First-principles data

Crystal	Space group	Case	measured	Functional	Volume [Å^3/atom]
Sc2CoAg	P4/mmm	-	-	DFT (LDA)	16.3
Ti3V2CrN6	C2/m	-	-	r²SCAN+rVV10	9.2
ScY2P	R-3m	-	-	DFT (r2SCAN)	27.9
RbNaSe	P4/nmm	-	-	DFT-PBEsol	30.4
Tl2CdZnF6	P4/mmm	at 8 GPa	-	DFT (r2SCAN)	14.3
In3Ga5P2As6	R3m	under 1 GPa pressure	-	r²SCAN+D4	23.6
WAs2 (tungsten diarsenide)	C2/m	uniaxially strained by +1% along [010]	-	DFT (r2SCAN)	17.1
Cs2SrCaBr6	Fm-3m	-	-	DFT-PBEsol	38.5
HfAg3S4	P-43m	-	-	mBEEF	28.9
Ta2VSi2Ge	Cmmm	-	-	DFT (r2SCAN)	15.1
CsRbHCl	R3m	biaxially strained by -0.8% in the (0001) plane	-	DFT (r2SCAN)	34.5
GaAl4As3N2	R3m	-	-	DFT (r2SCAN)	17.6
HfCoNiSi3	R3m	-	-	hybrid DFT (HSE06)	14.4
Mo2CoB2	Immm	biaxially strained by +1% in the (001) plane	-	BEEF-vdW	10.5
InAl3P2SbAs	Amm2	at 6 GPa	-	HISS+SOC	22.4
PtCu2	I4/mmm	-	-	optPBE-vdW	13.4
Al3Ga5P3As4Sb	Pm	-	-	DFT-PBEsol	22.5
La2IBr5	Cm	-	-	HSE06+D3(BJ)	31.0
Heusler MnCo2Si	Fm-3m	+0.5% biaxial strain in the (001) plane	unstrained MnCo2Si (Fm-3m): volume = 11.09 Å³/atom (diffraction)	hybrid DFT (HSE06)	11.0
In4Sb3Bi	P-43m	biaxially strained by +3% in the (001) plane	-	DFT (r2SCAN)	37.0
NbAgNi4	F-43m	-	-	PET-OMat-S (machine-learned potential)	12.8
lithium niobate-type magnesium titanate	-	-	MgTiO3 (R-3): volume = 10.26 Å³/atom (diffraction)	rigid-ion Morse (force field)	10.3
PtPd3	P-6m2	-	-	MACE-MPA-0 (machine-learned potential)	15.6
BaTiP2	R-3m	-	-	r²SCAN+SOC	22.8